Calculated properties

* Ti2IrSi3 (P4/mmm, no. 123): PBEsol formation energy -0.58 eV/atom
* Ga4AlBP6 (P3m1, no. 156): r²SCAN (remark: without LO-TO splitting) highest zone-center phonon 724 cm-1
* BaPtInSn2 (Imm2, no. 44), -1.6% biaxial strain parallel to (001): SG4 volume 25.8 Å³/atom
* As4Se5 (P21/m): rVV10 volume 28.2 Å³/atom
* wolframite-type magnesium molybdate, at 4 gigapascals: PBEsol volume 10.6 Å³/atom [experiment: MgMoO4 (C2/m) at ambient pressure: volume 13.23 Å³/atom (293 K, diffraction)]
* LaTlSTe (R3m, no. 160): PBEsol volume 31.9 Å³/atom
* InGa2Al (Pmmm, no. 47): SevenNet-l3i5 (machine-learned potential) (remark: doubtful: it relaxed to a cell whose proportions differ from the given one's by over 8%) volume 20.7 Å³/atom
* Cd2Si2BiAs3 (C2, no. 5): r²SCAN lowest optical phonon at the zone centre (negative if imaginary) 39.03 cm⁻¹
* Ag2SnF6 (P-31m, no. 162): AM05 electron effective mass 0.46 m_e
* GaAl2As3 (P63mc): LDA theoretical band gap 0.93 eV
* C2H6Zn (P21/c, no. 14), at 1 gigapascals: DSH theoretical band gap 7.01 eV
* TiCrRu5Ir (Amm2): r²SCAN mean distance from Ru to its 12 nearest neighbours 2.680 Å
* Ga3AlNAs3 (Pm, no. 6): GFN1-xTB (tight binding) (remark: without LO-TO splitting) highest zone-center phonon 377 cm-1
* chalcopyrite copper aluminum diselenide, +1.5% uniaxial strain parallel to [110]: HSE06 theoretical smallest direct gap 2.244 eV, energy relative to the unstrained cell 1.200 meV/atom, uniaxial stress, positive in tension 1.159 GPa [experiment: unstrained CuAlSe2 (chalcopyrite, I-42d): band gap 2.7 eV (direct)]
* Y6AsPSe4 (C2/m, no. 12): LDA (remark: doubtful: it includes the strain energy of another functional's geometry) energy of mixing from Y3PSe2 and Y3AsSe2 in the P-3m1 structure 0.464 meV/atom
* Nb4N5 (I4/m, no. 87), +1.5% uniaxial strain parallel to [100]: HSEsol density of states within about 0.2 eV of the Fermi level 0.156 states/eV per atom, energy relative to the unstrained cell 4.027 meV/atom, uniaxial stress, positive in tension 7.766 GPa
* CsKNaSb (P-3m1, no. 164): LDA electron effective mass 0.14 m_e
* FeMn4 (I4/m, no. 87): optB88-vdW (remark: not the ground state; doubtful) density of states within about 0.2 eV of the Fermi level 1.626 states/eV per atom
* Rb2Zn2OSe2 (C2/m, no. 12): r²SCAN density 4.692 g/cm³, mean distance to the nearest neighbour 2.369 Å, lattice constant a 12.35 Å, lattice constant b 4.080 Å, lattice constant c 7.819 Å, β of the conventional cell 121.3 °
* Au3Zn (P4/mmm, no. 123): LDA (VWN) theoretical band gap 0.00 eV
* SrLa2Te2F4 (I4/mmm, no. 139): evGW0@PBEsol theoretical band gap 2.11 eV
* Ga4PAs2Sb (P-42m, no. 111), lattice parameters set to Al4PAs2Sb values: LDA (remark: doubtful: the gap is so narrow that the bands may be crossed or inverted) theoretical smallest direct gap 0.144 eV
* SrSbAs (Cmcm, no. 63), lattice parameters set to SrBiAs values: PBEsol (remark: doubtful) density of states within about 0.2 eV of the Fermi level 0.329 states/eV per atom
* platinum (Pt) (Cmcm, no. 63): r²SCAN volume 15.5 Å³/atom [experiment: Pt (Fm-3m): volume 15.08 Å³/atom (diffraction)]
* RbLiTlSb (R3m, no. 160): r²SCAN electron effective mass 0.30 m_e
* Mg2AsPS6 (R3, no. 146): rVV10 elastic constant C13 8.58 GPa, elastic constant C33 35.19 GPa, elastic constant C44 7.66 GPa, Poisson's ratio (Hill average) 0.255
* InS (R3m), -3.6% biaxial strain in the (0001) plane, other dimensions held: BEEF-vdW energy relative to the unstrained cell 22.34 meV/atom, mean in-plane stress, positive in tension -3.626 GPa
* CaGeI4 (C2/m): r2SCAN+rVV10 mean distance from the I site to its 3 nearest neighbours 3.065 Å
* Y2Sc2CSb2 (I4/mmm, no. 139): SCAN (remark: doubtful: it includes the strain energy of another functional's geometry) formation energy -1.07 eV/atom
* Li2O (Pnma), -2.4% biaxial strain in the (001) plane: PET-OMAD-S (machine-learned potential) energy relative to the unstrained cell 4.936 meV/atom, mean in-plane stress, positive in tension -4.594 GPa
* HfRhPdAg (Pmmm, no. 47): TPSS density of states within about 0.2 eV of the Fermi level 0.201 states/eV per atom, mean Fermi velocity 3.666 10⁵ m/s
* Ti3Ir2ZnGaAl2 (Amm2, no. 38): SevenNet-l3i5 (machine-learned potential) shear modulus (Hill average) 40.36 GPa, Young's modulus (Hill average) 110.6 GPa, Poisson's ratio (Hill average) 0.370, longitudinal speed of sound in a polycrystal 4.770 km/s, transverse speed of sound in a polycrystal 2.165 km/s, elastic Debye temperature 292.3 K